When RuCuAl (space group I4mm) is calculated with PBEsol, the mean atomic volume is 13 Å3/atom.
When orthorhombic barium titanium oxide ((001)-plane biaxial strain: +2%) is calculated with rigid-ion Morse (force field) (remark: doubtful), the mean atomic volume is 13 Å3/atom. As measured, unstrained BaTiO3 (Amm2) has a volume of 12.87 Å³/atom (diffraction).
We ran rSCAN on tetragonal ordered Ta0.5Nb0.5Ru (space group #123) (remark: doubtful: it includes the strain energy of another functional's geometry) and found that its ΔHf is -0.3 eV atom⁻¹.
When rhombohedral Ta5C2N3 (space group #166) is calculated with r2SCAN (remark: doubtful: it includes the strain energy of another functional's geometry), the ΔHf is -0.9 eV atom⁻¹.
We ran PBE on ilmenite zinc metastannate and found that its mean atomic volume is 12 Å3/atom.
We ran r2SCAN on tetragonal ordered Hf0.25Ti0.25Zr0.5O2 (space group #121) ((001)-plane biaxial strain: +1.5%) and found that its strain energy Es is 7.901 meV atom⁻¹ and its average in-plane stress (tensile positive) is 7.509 GPa.
When hexagonal silicon dioxide (space group #180) (P = 6 GPa) is calculated with PBE+D3, the enthalpy relative to the I4/mmm phase is -165.1 meV atom⁻¹.
We ran SCAN on tetragonal ordered In0.5Al0.5Sb (space group #115) (sheared by +4.5% between the [001] and [110] axes) and found that its min. optical phonon freq. at Γ (imag. as negative) is 78.54 cm⁻¹.
We ran SCAN on trigonal lanthanum lutetium oxide (space group #156) (remark: doubtful) and found that its me* is 1.18 mₑ.
We ran MACE-MPA-0 (machine-learned potential) on Co2AgCu2 (space group R-3m) (+2.25% shear strain between [0001] and [1-100]) and found that its strain energy Es is 0.724 meV atom⁻¹ and its σ_shear is 0.774 GPa.
When cubic CsCdCl3 (space group Pm-3m) is calculated with PET-OMAD-S (machine-learned potential), the min. optical phonon freq. at Γ (imag. as negative) is 46.91 cm⁻¹.
When monoclinic HfVS4 (space group #7) is calculated with SCAN (remark: doubtful: it includes the strain energy of another functional's geometry), the ΔHf is -1.2 eV atom⁻¹.
When Ga4AsP3 (space group P-43m) (+1.2% uniaxial strain along [110]) is calculated with PBE, the mean atomic volume is 22 Å3/atom.
We ran MACE-MPA-0 (machine-learned potential) on monoclinic SbGaAs2 (space group #8) and found that its min. optical phonon freq. at Γ (imag. as negative) is 36.79 cm⁻¹.
When trigonal TaSiC2 (space group #156) is calculated with PET-OMAD-S (machine-learned potential), the compression modulus is 205 GPa.
We ran optB88-vdW on monoclinic TiSn2PtS8 (space group #10) (uniaxial [100] strain of -0.75%) and found that its mean density of states in a window of roughly ±0.4 eV centred on EF is 0.169 states/eV per atom.